Simulation summary

We ran GW (G₀W₀@PBE) on aluminum(III) oxide (R3m) and found that its calculated direct band gap is 6.698 eV. Measurements on Al2O3 (corundum (alpha), R-3c) find an optical gap of 8.8 eV (300 K, optical spectroscopy).

When InNbO2 (R-3m) is calculated with DFT-PBEsol, the formation enthalpy is -1.73 eV atom⁻¹.

We ran PBE+D3(BJ) on ordered NbW0.5Mo0.5Se4 (Imm2) (under biaxial strain of -4.5% in the (010) plane, other dimensions fixed) (remark: doubtful) and found that its DOS within ~0.4 eV of EF is 0.453 states/eV per atom.

We ran DFT-r2SCAN on Ga3AlN2P2 (Cm) (-1.6% uniaxial strain along [010]) and found that its distance from phosphorus to the furthest atom in its first coordination sphere is 2.344 Å and its mean transverse strain ε_trans is 0.384 %.

When MgZn5Se6 (Cm) is calculated with MACE-MPA-0 (machine-learned potential) (remark: without LO-TO splitting), the highest phonon wavenumber at q = 0 (without LO–TO splitting) is 282 cm^-1.

When lanthanum vanadium trioxide (Pm-3m) is calculated with DFT-PBEsol, the unit-cell parameter a is 3.839 Å, the calculated density is 6.981 g cm⁻³ and the average distance from each atom to its closest neighbor is 2.078 Å. Measurements on LaVO3 (Pm-3m) find a = 3.91 Å (perovskite).

We ran DFT-PBE on TiVMoC2 (R3m) and found that its formation enthalpy is -0.52 eV atom⁻¹.

We ran DFT-PBEsol on stishovite (SiO2) (P42/mnm) (+1.2% uniaxial strain along [110]) and found that its static dielectric constant is 11.4. In experiments on unstrained SiO2 (amorphous, fused quartz), the static permittivity is 3.9 (at 1 MHz).

We ran DFT-PBE on NbTi3O8 (C2/m) (+2.4% uniaxial deformation along [100]) and found that its largest single-site spin moment (m_max) is 0.091 μ_B, its strain energy is 2.717 meV/atom and its σ (uniaxial, tension positive) is 3.431 GPa.

When Sr2LuIn (Fm-3m) is calculated with revPBE (remark: doubtful: it includes the strain energy of another functional's geometry), the formation enthalpy is 0.03 eV atom⁻¹.

We ran r2SCAN+rVV10 on ordered Ta0.5Nb0.5N (P3m1) and found that its DOS within ~0.2 eV of EF is 0.234 states/eV per atom and its mean Fermi velocity ⟨vF⟩ is 3.295 10⁵ m/s.

When GaAlAs2 (P3m1) is calculated with DFT-r2SCAN, the volume per atom is 22.8 Å³ per atom.

We ran DFT-HSE06 on a sheet of Zn3CoBr8 (remark: doubtful: the run may have ended in a false, metastable or unconverged electronic or spin state) and found that its E_vac − E_VBM is 7.39 eV.

When paraelectric LiNbO3 (R-3c) (-0.5% biaxial strain in the (11-20) plane) is calculated with DFT-PBEsol, the unit-cell parameter a is 5.168 Å, the c is 13.57 Å, the calculated density is 4.674 g cm⁻³, the average distance from each atom to its closest neighbor is 1.965 Å, the shortest Nb–neighbor distance in the first coordination shell is 1.974 Å and the distance from niobium to the furthest atom in its first coordination sphere is 1.979 Å. When unstrained LiNbO3 (R-3c) is measured, a = 5.138, c = 13.499 Å (diffraction). When unstrained LiNbO3 (R3c) is measured, the density is 4.64 g/cm³ (298 K).

When SnZnSeTe (R3m) is calculated with rVV10, the formation enthalpy is -0.33 eV atom⁻¹.

We ran DFT-HSE06 on ordered MgSn0.5Si0.5O3 (R3) and found that its calculated direct band gap is 5.176 eV.

We ran MACE-MPA-0 (machine-learned potential) on BaSr2Zn3O6 (C2) (remark: without LO-TO splitting) and found that its highest phonon wavenumber at q = 0 (without LO–TO splitting) is 560 cm^-1.

We ran DFT-PBEsol on ordered CuIn0.5Ga0.5O2 (P-3m1) (remark: doubtful) and found that its mean electronic dielectric constant ε∞ is 5.723 and its direction-averaged n(0) is 2.392.

When lithium aluminium oxide (P3m1) is calculated with DFT-PBE, the formation enthalpy is -2.50 eV atom⁻¹. Experimentally, LiAlO2 (γ, P41212) has a formation enthalpy of -1188.7 kJ/mol (298.15 K, solution calorimetry).

When ordered Hf0.5Ti0.5O2 (P-421m) (shear strain of +6.75% between the [100] and [001] directions) is calculated with optB88-vdW, the calculated direct band gap is 2.408 eV.

When ordered Cd0.5Zn0.5O (Pmc21) (+1.5% biaxial strain parallel to (010)) is calculated with DFT-PBEsol, the distance from cadmium to the furthest atom in its first coordination sphere is 2.223 Å and the out-of-plane strain normal to (010) is -1.934 %.

When TiHf2CN2 (P-3m1) is calculated with DFT-PBEsol, the bulk resistivity × MFP, c direction is 11.61 10⁻¹⁶ Ω m².

When MgZnO2 (P-3m1) (-2.4% uniaxial strain along [11-20]) is calculated with rigid-ion Morse (force field), the volume per atom is 9.2 Å³ per atom.

We ran DFT (LDA) on LiSi2N3 (Cmc21) (+2.25% shear strain between [100] and [001]) and found that its static dielectric constant is 8.6.

We ran PET-OMAD-S (machine-learned potential) on Ta2TiVC4 (P2/m) (-2% biaxial strain in the (010) plane) and found that its strain energy is 14.52 meV/atom and its average in-plane stress (tensile positive) is -11.80 GPa.

When β-gallium sesquioxide (shear strain of +3.38% between the [001] and [010] directions) is calculated with DFT-PBE, the calculated bandgap energy is 2.18 eV. As measured, unstrained Ga2O3 (monoclinic, C2/m) has a band gap of 4.9 eV.

We ran SevenNet-l3i5 (machine-learned potential) on InGaAsN (I212121) and found that its volume per atom is 19.0 Å³ per atom.

We ran DFT-PBE on Au4C2Ge (R3m) (remark: doubtful: it includes the strain energy of another functional's geometry) and found that its formation enthalpy is 1.14 eV atom⁻¹.

We ran DFT-r2SCAN on Co3PdSi4 (R3) and found that its DOS within ~0.2 eV of EF is 0.407 states/eV per atom.

We ran PET-OMAD-S (machine-learned potential) on In2CS (P3m1) and found that its volume per atom is 20.6 Å³ per atom.

When VMoC (P3m1) (-0.5% biaxial strain parallel to (11-20)) is calculated with rev-vdW-DF2, the volume per atom is 11.6 Å³ per atom.

We ran DFT-PBEsol on SrHfCu2Sb4 (P4mm) (under 2 GPa pressure) and found that its DOS within ~0.2 eV of EF is 0.367 states/eV per atom.